Simulation summary

Task: estimate the vdW-DF-cx result for beta-K₃AlF₆.
Answer: calculated minimum direct energy gap 6.87 eV

Task: estimate the PET-OMat (a learned potential that was trained on PBE), at its own relaxed structure and not DFT's result for α-SnO (P4/nmm, tetragonal).
Answer: cell volume per atom 18.6 Å³/atom
When it is measured, the volume is 17.46 Å³/atom (diffraction).

Task: estimate the DFT (r2SCAN) result for L12 PtCu₃.
Answer: cohesion energy 4.49 eV per atom

Task: estimate the LAK result for rock-salt MnO (Fm-3m, cubic) (remark: in its own antiferromagnetic order).
Answer: net spin moment 0.00 μB/atom

Q: What does r2SCAN0 give for tetragonal zircon BiVO4 (I41/amd)?
A: The calculated minimum direct energy gap is 4.76 eV.

Q: What does rev-vdW-DF2 give for CeRhAs (Pnma, orthorhombic)?
A: The cell length a is 7.474 angstrom, the unit cell dimension b is 4.368 angstrom and the c lattice constant is 7.298 angstrom.
As measured, it has a = 7.535, b = 4.308, c = 7.365 Å (diffraction, on the paper's own axes).

Q: What does hybrid DFT (HSE06) give for CeSi (Pnma, orthorhombic)?
A: The Ce spin magnetic moment ms is 1.15 μ_B.

Task: estimate the HSE06+D3 result for Tl₄Nb₂S₁₁ (P-1, triclinic).
Answer: calculated bandgap energy 1.78 eV

Task: estimate the MS2 result for NdAlGe (I4₁md, tetragonal).
Answer: cell length a 4.208 angstrom and c lattice constant 14.640 angstrom
Experiment gives NdAlGe (I41md) a = 4.224, c = 14.624 Å (tetragonal LaPtSi type, 4.8 K, single crystal neutron diffraction).

Q: What does BLYP give for CuSe₃Br (Pmna, orthorhombic) (remark: it relaxed far from the starting structure)?
A: The cell length a is 14.824 angstrom, the unit cell dimension b is 5.550 angstrom and the c lattice constant is 7.652 angstrom.
Measurements on it find a = 14.363, b = 4.488, c = 7.696 Å (diffraction, on the paper's own axes).

Q: What does r2SCANh give for LaPdBi (F-43m)?
A: The calculated minimum direct energy gap is 1.04 eV.

Q: What does BLYP give for orthorhombic perovskite SmScO₃?
A: The second-order elastic constant C33 is 270 GPa, the second-order elastic constant C44 is 78.7 GPa and the second-order elastic constant C66 is 95.6 GPa.

Q: What does DFT (r2SCAN) give for CuAlTe₂ (I-42d, tetragonal)?
A: The formation energy from the elements is -0.42 eV per atom.

Task: estimate the optB86b-vdW result for marcasite-type FeSe₂ (Pnnm, orthorhombic).
Answer: G (polycrystalline average) 95.7 GPa, polycrystalline Young's modulus E 229 GPa, isotropic transverse contraction ratio 0.198, second-order elastic constant C11 226 GPa, second-order elastic constant C12 48.7 GPa and second-order elastic constant C13 90.7 GPa

Q: What does SCAN give for BIBO (BiB₃O₆)?
A: The formation energy from the elements is -2.27 eV per atom.

Task: estimate the HSE06 with spin-orbit coupling result for RbSc(SeO3)2 (P63mc) (on the r2SCAN structure).
Answer: calculated minimum direct energy gap 5.95 eV
In experiments on it, the optical gap is 4.9 eV (298 K, UV-vis diffuse reflectance).

Q: What does DFT-PBEsol give for BaIn₂O₄ (P2₁/c, monoclinic)?
A: The cell length a is 10.395 angstrom, the unit cell dimension b is 5.833 angstrom, the c lattice constant is 14.416 angstrom and the β is 109.89 deg.

Q: What does PET-OMat (a learned potential that was trained on PBE), at its own relaxed structure and not DFT's give for ScMn₂ Laves phase?
A: The cell volume per atom is 14.0 Å³/atom.

Q: What does r2SCAN-L give for Nb5Ga3 (I4/mcm)?
A: The formation energy from the elements is -0.36 eV per atom.
In experiments on Nb5Ga3 (I4/mcm), the formation enthalpy is -0.275 eV per atom (give or take 0.018, by direct synthesis calorimetry).

Task: estimate the hybrid DFT (HSE06) result for ilmenite CoTiO₃.
Answer: calculated bandgap energy 3.75 eV
Experimentally, CoTiO3 (R-3) has a band gap of 2.28 eV.

Q: What does DFT-PBEsol give for Sn2P2S6 (Pc)?
A: The formation energy from the elements is -0.38 eV per atom.

Q: What does PBE+D3 give for zinc-blende HgSe (remark: without LO-TO splitting)?
A: The highest Γ-point phonon frequency is 122 1/cm.
As measured, HgSe (F-43m) has a highest zone-centre phonon of 133 cm⁻¹ (90 K, Raman scattering).

Task: estimate the rVV10 result for EuCdGeSe₄ (Ama2, orthorhombic).
Answer: cell length a 10.761 angstrom, unit cell dimension b 10.641 angstrom and c lattice constant 6.810 angstrom
Experimentally, it has a = 10.752, b = 10.627, c = 6.674 Å (293 K, X-ray diffraction, on the paper's own axes).

Task: estimate the vdW-DF2 result for TeI4 (I41/amd).
Answer: formation energy from the elements -0.10 eV per atom
Experimentally, TeI4 (phase not stated) has a formation enthalpy of -41.1 kJ/mol, or -0.0852 eV/atom (298 K).

Task: estimate the revTPSS result for wulfenite (PbMoO₄) (I4₁/a, tetragonal).
Answer: formation energy from the elements -1.75 eV per atom
Experiment gives it a formation enthalpy of -1051.9 kJ/mol (wulfenite, 298.15 K).

Q: What does B3LYP give for Y₂Fe₁₄B (P4₂/mnm, tetragonal)?
A: The cell length a is 8.903 angstrom and the c lattice constant is 12.273 angstrom.
Measurements on it find a = 8.77, c = 12.04 Å (tetragonal R2Fe14B).

Q: What does RPBE give for rock-salt EuSe?
A: The G (polycrystalline average) is 28.6 GPa, the polycrystalline Young's modulus E is 68.2 GPa, the isotropic transverse contraction ratio is 0.195, the second-order elastic constant C11 is 93.9 GPa, the second-order elastic constant C12 is 9.0 GPa and the second-order elastic constant C13 is 9.0 GPa.
As measured, it has a C11 of 116 GPa (cubic, 77 K) and a C12 of 12 GPa (cubic, 77 K).

Task: estimate the PBE0 result for eulytite-type Bi₄Ge₃O₁₂.
Answer: εs 14.1
When it is measured, the static permittivity is 16.3.

Q: What does LAK give for epsilon-FeSi?
A: The Fe spin magnetic moment ms is 1.91 μ_B.

Task: estimate the PBE0 result for B1 AgCl.
Answer: compression modulus 43 GPa
As measured, AgCl (Fm-3m) has a bulk modulus of 44.19 GPa (rock salt, single crystal, 293 K, adiabatic, ultrasonic pulse).

Task: estimate the r2SCAN+D3 result for Co₃S₄ (Fd-3m, cubic).
Answer: Co spin magnetic moment ms 1.94 μ_B

Q: What does B3LYP give for Na₂Ti₃O₇ (P2₁/m, monoclinic) (remark: without LO-TO splitting)?
A: The highest Γ-point phonon frequency is 914 1/cm.